According to rev-vdW-DF2, TaAl2 intermetallic in P6422 has a density of states within about 0.2 eV of the Fermi level of 0.685 states/eV per atom.
According to HSE06, BaCaNH in P63mc (+2.4% uniaxial strain along [0001]) has a calculated band gap of 2.67 eV.
According to SevenNet-l3i5 (machine-learned potential), BaCaRuInO6 in F-43m (remark: not the ground state; without LO-TO splitting) has a top optical phonon of 777 cm⁻¹.
At the GGA-PBEsol level, sodium yttrium scandium telluride (Na2YScTe4) in P2/m shows a lattice constant a of 7.396 Å, a lattice constant b of 4.272 Å, a lattice constant c of 7.848 Å, a density of 4.869 g/cm³, a mean distance to the nearest neighbour of 3.017 Å and a β of the conventional cell of 108.3 °.
At the HSE12s level, C7H6N4S3 in P-1 shows a calculated smallest direct gap of 2.799 eV.
According to r²SCAN, Nb6MoPd intermetallic in Cmmm (at 6 GPa) has a volume of 16.8 Å³ per atom.
According to MVS, AgPSe in Pnma (+1.6% biaxial strain in the (001) plane, other dimensions held) has a density of states within about 0.4 eV of the Fermi level of 0.110 states/eV per atom.
According to r²SCAN, calcium lanthanum silver sulfide (Ca2LaAgS4) in P2/m (remark: doubtful: it includes the strain energy of another functional's geometry) has an energy of formation of -1.97 eV per atom.
At the HSE06 level, ordered Ga0.5In0.5P0.5As0.5 in P2221 shows a calculated band gap of 1.21 eV.
According to vdW-DF-cx, Mn2PtPdNi2 in P4/mmm (at 4 GPa) has a net moment of 1.46 μB per atom.
At the PET-MAD-S 1.6 (machine-learned potential) level, Ge4SiC in P3m1 (-1% biaxial strain in the (0001) plane) shows an energy relative to the unstrained cell of 1.999 meV/atom and a mean in-plane stress, positive in tension of -1.767 GPa.
At the r²SCAN level, Fe7Sn intermetallic in I4/mmm (-3% uniaxial strain along [001]) shows a net moment of 2.22 μB per atom.
According to r²SCAN, ScGeNO2 in Imma has a lattice constant a of 5.203 Å, a lattice constant b of 7.365 Å, a lattice constant c of 5.246 Å, a density of 5.405 g/cm³ and a mean distance to the nearest neighbour of 1.955 Å.
At the r²SCAN+rVV10 level, C2Br6Zn in P21/c (at 2 GPa) shows a calculated smallest direct gap of 2.705 eV.
At the MACE-MPA-0 (machine-learned potential) level, Na5PO4Te in P4/nmm shows a lowest optical phonon at the zone centre (negative if imaginary) of 28.98 cm⁻¹.
At the HSE06 level, rock-salt ScP in Fm-3m (remark: doubtful: it includes the strain energy of another functional's geometry) shows an energy relative to the NiAs type structure of -112.9 meV/atom.
At the GGA-PBEsol level, ordered Cd0.5Zn0.5Se in Pmc21 shows a volume of 25.0 Å³ per atom.
At the r²SCAN level, Mg2GdPd intermetallic in I4/mmm shows a calculated band gap of 0.00 eV.
At the MACE-MPA-0 (machine-learned potential) level, BaSe2S in P-421m shows a volume of 29.1 Å³ per atom.
According to GGA-PBEsol, LiGeBiTe3 in P3m1 has a hole mass (harmonic mean over directions) of 0.291 m_e, a shear modulus (Hill average) of 22.72 GPa, a Young's modulus (Hill average) of 56.75 GPa, an elastic constant C11 of 75.66 GPa and an elastic constant C12 of 20.60 GPa.
According to MACE-MPA-0 (machine-learned potential), alpha-Ga2O3 in R-3c has a volume of 10.0 Å³ per atom. When Ga2O3 (C2/m) is measured, the volume is 10.44 Å³/atom (273 K, diffraction).
According to LDA, carbon diselenide in Pbcn has a volume of 25.3 Å³ per atom.
At the r²SCAN+rVV10 level, Li2Ba7Cd2P12O40 in P-1 (remark: doubtful) shows a hole mass (harmonic mean over directions) of 8.886 m_e.
According to LDA, HfRh5 intermetallic in Cmmm has a calculated band gap of 0.00 eV.